First-principles data

According to r²SCAN, a neutral niobium vacancy defect in fcc niobium dihydride (24-atom host supercell) has a density of states within about 0.4 eV of the Fermi level of 0.373 states/eV per atom. At the r²SCAN level, gold substituting for nickel in trinickel silicide (Ni₃Si) (space group R3̄m) (biaxial ε∥ = +1.2% on (111), 16.7% Au) shows a density of states within about 0.4 eV of the Fermi level of 0.455 states/eV per atom. At the GGA-PBEsol level, boron substituting for nitrogen (next to 3 Mo and 3 W) in Mo3 N4 W1 (space group P6̄m2) (1 in every 16 substituted) shows a density of states within about 0.4 eV of the Fermi level of 0.382 states/eV per atom. At the GGA-PBEsol level, Ge4 Pb3 Sn1 (space group I4̄2m) shows a density of states within about 0.4 eV of the Fermi level of 0.155 states/eV per atom. At the r2SCAN+SOC level, Mo substituting for W (site 2 of 4) in W4Ge3Si5 (space group Cm) (1 in 12) shows a density of states within about 0.4 eV of the Fermi level of 0.140 states/eV per atom. According to r²SCAN, Ge6 Mg1 Mn6 (space group P6/mmm) has a density of states within about 0.4 eV of the Fermi level of 0.432 states/eV per atom and a largest spin moment on one atom of 2.534 μB. In experiments on it, the ordered moment is 2.02 μB (for Mn, 1.4 K, neutron powder diffraction). According to LDA, nickel arsenide (NiAs) (space group Cm) has a density of states within about 0.4 eV of the Fermi level of 0.549 states/eV per atom. According to PBE+D3, Au1 Cu1 Sn2 (space group P3m1) has a density of states within about 0.4 eV of the Fermi level of 0.340 states/eV per atom. According to LDA, platinum substituting for nickel in Cu3 Ni2 (space group R3̄m) (with 25% platinum) has a density of states within about 0.4 eV of the Fermi level of 0.786 states/eV per atom. At the r²SCAN level, Fe1 O2 Sr1 (space group P4/mmm) shows a density of states within about 0.4 eV of the Fermi level of 0.287 states/eV per atom, a spin polarisation near the Fermi level of -64.47 % and a largest spin moment on one atom of 3.299 μB. In experiments on Fe1 O2 Sr1 (P4/mmm), the ordered moment is 3.6 μB (for Fe, 10 K, neutron powder diffraction). At the r²SCAN level, B substituting for C in tetragonal LaC2 (space group I4/mmm) (1 in 16) shows a density of states within about 0.4 eV of the Fermi level of 0.309 states/eV per atom. At the AM05 level, A15 Nb3Sn (space group Pm-3n) (remark: doubtful) shows a density of states within about 0.4 eV of the Fermi level of 1.064 states/eV per atom. At the optB88-vdW level, phosphorus substituting for sulfur (next to 3 Ta) in Nb1 S4 Ta1 (space group P6̄m2) (1 in every 16 substituted) (remark: doubtful) shows a density of states within about 0.4 eV of the Fermi level of 0.617 states/eV per atom. At the LDA level, Al12 Mo1 (space group Im3̄) shows a density of states within about 0.4 eV of the Fermi level of 0.331 states/eV per atom. At the GGA-PBEsol level, Al substituting for Pb in PbGe11 (space group P3m1) (1 in 4) shows a density of states within about 0.4 eV of the Fermi level of 0.105 states/eV per atom. At the GGA-PBEsol level, a neutral barium vacancy defect in tetragonal BaNi₂P₄ (28-atom host supercell) shows a density of states within about 0.4 eV of the Fermi level of 0.431 states/eV per atom. According to LDA, arsenic substituting for tellurium (next to 3 Au and 1 In) in Au1 In1 Te2 (space group R3m) (1 in every 14 substituted) (remark: doubtful) has a density of states within about 0.4 eV of the Fermi level of 0.176 states/eV per atom. At the r²SCAN level, Al1 Au1 Fe1 Mn1 (space group F4̄3m) shows a density of states within about 0.4 eV of the Fermi level of 0.496 states/eV per atom, a spin polarisation near the Fermi level of 7.73 % and a largest spin moment on one atom of 3.469 μB. According to GGA-PBEsol, a neutral Ru vacancy in TaRu3 (space group Pm-3m) (32-atom cell) has a density of states within about 0.4 eV of the Fermi level of 1.090 states/eV per atom. According to GGA-PBEsol, Co3 Ni1 Si4 (space group R3) has a density of states within about 0.4 eV of the Fermi level of 0.339 states/eV per atom. At the GFN1-xTB (tight binding) level, Si substituting for B (site 6 of 8) in B8N7P (space group Pm) (12.5% Si) (remark: doubtful: it relaxed to a cell whose proportions differ from the given one's by over 8%) shows a density of states within about 0.4 eV of the Fermi level of 0.099 states/eV per atom. According to LDA, SnSi2Ge3 (space group P3m1) has a density of states within about 0.4 eV of the Fermi level of 0.095 states/eV per atom. At the PBE+D3(BJ) level, scandium substituting for niobium in Nb1 S2 Se2 Ta1 (space group P6̄m2) (1 in every 4 substituted) shows a density of states within about 0.4 eV of the Fermi level of 0.587 states/eV per atom. According to GGA-PBE, a neutral Mo-on-Al antisite (site 2 of 5) in WMoAl10 (space group P312) (48-atom cell) has a density of states within about 0.4 eV of the Fermi level of 0.268 states/eV per atom.